Calculated properties

| formula | space group | case | functional | remark | calculated band gap [eV] | measured |
|---|---|---|---|---|---|---|
| orthorhombic copper germanium telluride | Imm2 | - | HLE17 | - | 0.00 | - |
| trigonal Cs2UI6 | P-3m1 | - | PBEsol | doubtful: the gap is so narrow that the bands may be crossed or inverted | 0.05 | - |
| rhombohedral CoNiS3 | R-3 | - | optB88-vdW | - | 0.00 | - |
| monoclinic Ni3Bi2Te2 | C2/m | - | r2SCAN | - | 0.00 | - |
| tetragonal FePd4 | I4/m | parallel magnetic moments | v2-sregTM | - | 0.00 | - |
| tetragonal SrMgCoGa2 | P4/mmm | FM | mBEEF | - | 0.00 | - |
| K2MgZrSe3S | C2/m | C2/m order with 50% unlike pairs | SCAN+rVV10 | - | 1.21 | - |
| tetragonal Ti3Mo5 | P4/mmm | (110) in-plane biaxial strain of +2.4% | HSE03 | - | 0.00 | - |
| rhombohedral CuGePSe | R3m | (10-10) in-plane biaxial strain of +0.75% | r2SCAN-L | - | 0.00 | - |
| trigonal Sn3S2Te | P-3m1 | keeping the Pb3S2Te lattice | PBEsol | - | 0.00 | - |
| Na2Ta2Se3S | P3m1 | - | DD-r2SCANH | - | 0.99 | - |
| rhombohedral Sb2Sc2Se3Te3 | R3m | (0001) in-plane biaxial strain of -1% | r2SCAN+D3(BJ) | - | 0.52 | - |
| BaSrMgS2I2 | I4mm | - | DD-RSH-CAM | - | 3.82 | - |
| In2Si2P3Br3 | - | sheet | N12-SX | - | 2.53 | - |
| trigonal NaGeBiTe3 | P3m1 | uniaxially strained by +2% along [0001] | SCAN | - | 1.10 | - |
| monoclinic Ni2BC | P2_1/m | - | r2SCAN | - | 0.00 | - |
| triclinic HgAlBr4 | P-1 | - | r2SCAN+rVV10 | - | 2.67 | - |
| monoclinic Sn2H2Cl4 | P2_1/c | (001) in-plane biaxial strain of +1% | PBE0 | - | 5.09 | - |
| α-strontium metasilicate | C2/c | uniaxially strained by -1.2% along [010] | HSE06 | - | 6.44 | - |
| orthorhombic ordered Ta1.5Nb1.5W | Imm2 | under 12 GPa pressure | MVS | - | 0.00 | - |
| orthorhombic SrLaVO4 | Cmmm | - | HSE06 | doubtful: the cells may be in different spin or electronic states, so their differences needn't come from the stated change | 1.94 | - |
| GeSiC | I41md | - | HSE06 | - | 0.00 | - |
| cubic Rb3TaSe4 | I-43m | - | PBEsol | - | 2.04 | - |
| tetragonal ZrNbSi2P2 | P4mm | - | HSE06 | - | 0.00 | - |
| monoclinic ordered In0.2Ga0.8N | Cm | under 1.5 GPa pressure | HSE06 | - | 2.26 | In0.2Ga0.8N (alloy, P63mc): band gap 2.4 eV (film, 298 K, n-type, corrected for Fermi energy using interpolated electron mass, resonant Raman scattering) |
| rhombohedral MgHg3STe3 | R3m | keeping the MgCd3STe3 lattice | TPSSh | - | 0.00 | - |
| BeCo2Si | P4/mmm | - | PBEsol+DMFT | - | 0.00 | - |
| monoclinic SbTeSe4 | C2/c | - | rev-vdW-DF2 | - | 0.00 | - |
| orthorhombic Ni3O2 | Cmcm | - | r2SCAN | - | 0.00 | - |
| triclinic C5H13N3O3 | P-1 | (001) in-plane biaxial strain of +1% | r2SCAN0 | - | 6.79 | - |
| orthorhombic tin(II) bromide | Pnma | uniaxially strained by -1.5% along [001] | DD-r2SCANH | - | 3.58 | unstrained SnBr2 (Pnma): band gap 3.4 eV (powder, 300 K, diffuse reflectance) |
| monoclinic ScVTa2O8 | P2 | (001) in-plane biaxial strain of -3% | SCAN+rVV10 | - | 0.84 | - |